Computed values

crystal & space group & theory & result & measured \\
\hline
BaCoPtGe2 & I-4m2 & DFT (PBEsol) & maximum atomic magnetic moment μ_max 0.88 Bohr magnetons; spontaneous magnetization 0.00 T; Fermi-level spin polarization magnitude 0.0 %; energy gain of the FM state over the most stable alternative spin configuration -7 meV per magnetic atom & - \\
InCl3 & C2/m & r2SCAN+rVV10 with independent particles and G0W0's gap, at long wavelengths & IPA birefringence Δn(0) in the static limit 0.020; independent-particle refractive index in the long-wavelength limit 1.76 & - \\
NaZrS2 & P63/mmc, hexagonal & DFT (PBE) & net magnetization 0.18 μB/atom & - \\
Y3Si2C2 & Cmmm, orthorhombic & r2SCAN+rVV10 & mass density 4.42 g/cm³; energy relative to competing phases 77 meV atom⁻¹; atomisation energy per atom 6.08 eV atom⁻¹; density of states at the Fermi energy 0.49 per eV per atom & - \\
KIBr4 & I4/mcm, tetragonal & G0W0@r2SCAN (with r2SCAN's spin-orbit coupling added) & calculated smallest direct gap from G0W0 with spin-orbit coupling 3.27 eV; calculated difference between the direct and fundamental band gaps (G0W0+SOC) 0.02 eV & - \\
wurtzite lithium fluoride & P63mc, hexagonal & PBE0 & volume 10.0 Å^3/atom & LiF (Fm-3m): volume = 8.17 Å³/atom (diffraction) \\
NiAs-type platinum monobismuthide & - & DFT (PBEsol) & electron-phonon resistivity at room temperature along the direction of highest conductivity 9.81 μΩ-cm; ρ_max/ρ_min over crystal directions 1.51; electron-phonon resistivity at 77 K in the Ziman approximation 2.45 μΩ-cm; phonon-limited TCR at room temperature 0.34 % per K; Drude relaxation time at room temperature 8.7 fs; Drude plasma frequency ωp from PBEsol 7.14 eV & - \\
Na2Sn2I3Br3 & R3, rhombohedral & HSE06 hybrid DFT & calculated E_gap 2.30 eV & - \\